First-principles data

When BAs (boron arsenide) in F-43m (lattice fixed to that of BP) is calculated with GGA-PBEsol, the hole effective mass (harmonic mean over directions) is 0.229 m_e. When cubic Laves phase HfZn2 is calculated with r²SCAN, the Poisson's ratio (Hill) is 0.262, the longitudinal sound speed in the polycrystalline material is 4.480 km/s, the polycrystalline transverse sound velocity is 2.543 km/s and the Debye temperature from elastic constants is 333.1 K. In experiments on it, the Debye temperature is 289 K (calorimetric, low-temperature thermal measurement). When nitratine (sodium nitrate) in R-3c (ε_biax = +2.4% in the (0001) plane) is calculated with DFT-LDA, the one-third of the trace of the high-frequency dielectric tensor is 2.302, the long-wavelength refractive index n_∞ averaged over polarisation directions is 1.517 and the optical anisotropy Δn (n_e − n_o) is -0.232. Experiment gives unstrained NaNO3 (nitratine, R-3c) a refractive index of 1.5 (at 589 nm, mean refractive index). Experiment gives unstrained NaNO3 (nitratite, R-3c) a size of the birefringence of 0.251 (at 589 nm, uniaxial negative). When Zr3CN2 in Immm (under +3.6% shear between [001] and [010]) is calculated with GGA-PBEsol, the density of states N(E) averaged over approximately E_F ± 0.2 eV is 0.283 states/eV per atom, the elastic strain energy is 7.389 meV per atom and the shear stress σ_s is 5.408 GPa. We ran SevenNet-l3i5+D3(BJ) (machine-learned potential) on Sr2ScBiO6 in C2/c and found that its formation enthalpy is -2.54 eV/atom. We ran rev-vdW-DF2 on ordered Mo0.25W0.75Te2 in Imm2 and found that its lattice constant a is 3.536 Å, its unit-cell edge length b is 28.19 Å, its c lattice constant is 6.124 Å, its calculated density is 9.076 g/cm3, its average nearest-neighbor distance is 2.735 Å and its smallest first-neighbour distance of tellurium is 2.732 Å. We ran HSE06+D3(BJ) on ordered In0.5Ga0.5N in P3m1 and found that its calculated energy gap is 1.44 eV. As measured, In0.5Ga0.5N (alloy, wurtzite, P63mc) has a band gap of 1.75 eV (film, 295 K, optical absorption). When CaNb2O6 in Fm-3m is calculated with GGA-PBE, the formation enthalpy is -2.77 eV/atom. In experiments on CaNb2O6 (Pbcn), the formation enthalpy is -2664 kJ/mol (powder, 298.15 K). When L10 NiCo in P4/mmm is calculated with GGA-PBEsol, the total magnetic moment per atom is 1.14 μB/atom. When Co0.5Ni0.5 (alloy, fcc, Fm-3m) is measured, the saturation moment per atom is 1.173 μB (298 K). We ran GW (G₀W₀@PBE) on Y2GaAlN4 in P2/m (lattice fixed to that of Y2ScAlN4) and found that its calculated smallest valence-to-conduction band gap at the same k-point is 1.831 eV. We ran r²SCAN on ordered HfS0.5Se1.5 in P3m1 and found that its calculated energy gap is 0.63 eV. When HfS0.5Se1.5 (alloy, P-3m1) is measured, the band gap is 1.35 eV (300 K, optical absorption edge). We ran GGA-PBE on W3GeSi5 in Imm2 (+1.5% shear strain between [100] and [001]) and found that its elastic strain energy is 1.877 meV per atom and its shear stress σ_s is 2.858 GPa. When Mg2Pb in Fm-3m is calculated with r²SCAN, the volume per atom is 26.5 A^3/atom. In the lab, Mg2Pb (Fm-3m) shows a volume of 26.62 Å³/atom (diffraction). When CSi2 in C2/m is calculated with GGA-PBEsol, the DOS(E_F) is 0.196 states/eV per atom. When InAl2Bi3 in P3m1 is calculated with BLYP+D3, the incompressibility is 38 GPa. When Ga in I-43d is calculated with GGA-PBE, the lattice constant a is 6.102 Å, the calculated density is 6.115 g/cm3, the average nearest-neighbor distance is 2.854 Å, the smallest first-neighbour distance of gallium is 2.854 Å and the d_max from Ga to its first coordination shell is 2.854 Å. Measurements on Ga (orthorhombic, A11, Cmce) find a density of 5.907 g/cm³. We ran r2SCAN+D3(BJ) on In4Ga4S3Se5 in P3m1 (under +4.5% shear between [1-100] and [0001]) and found that its calculated energy gap is 0.97 eV. When NiCu2O4 in I41/a is calculated with GGA-PBE, the lattice constant a is 5.222 Å, the c lattice constant is 10.26 Å, the calculated density is 5.930 g/cm3 and the average nearest-neighbor distance is 1.875 Å. When CdZn5O6 in Pmm2 (+2.4% biaxial strain in (001), no Poisson relaxation) is calculated with GGA-PBEsol, the hole effective mass (harmonic mean over directions) is 0.242 m_e. We ran PBE+D3(BJ) on Ag2Ga2SSe3 in P3m1 and found that its calculated density is 5.245 g/cm3, its average nearest-neighbor distance is 2.465 Å, its lattice constant a is 3.820 Å, its c lattice constant is 15.63 Å and its average distance from the Ag site to its 4 nearest neighbors is 2.559 Å. We ran rev-vdW-DF2 on ordered Sn0.5Ge0.5S in Pmn21 (under +3.6% shear between [001] and [100]) and found that its average nearest-neighbor distance is 2.553 Å, its smallest first-neighbour distance of tin is 2.655 Å and its d_max from Sn to its first coordination shell is 2.673 Å. When CaSnZr2O6 in P4/mmm is calculated with PW91 (remark: doubtful: it includes the strain energy of another functional's geometry), the formation enthalpy is -2.87 eV/atom. When La2MnHfO6 in P4/mmm (at 6 GPa) is calculated with PBE+U, the density of states N(E) averaged over approximately E_F ± 0.2 eV is 0.304 states/eV per atom, the spin polarisation of the electronic states near the Fermi level is 19.39 % and the highest spin magnetic moment among all atomic sites is 4.210 Bohr magnetons. When cubic perovskite BaFeO3 (ε_biax = +1% in the (001) plane) is calculated with GGA-PBEsol, the total magnetic moment per atom is 0.71 μB/atom. In the lab, unstrained BaFeO3 (cubic perovskite, Pm-3m) shows a saturation moment per atom of 0.7 μB (powder, in a saturating field, magnetisation).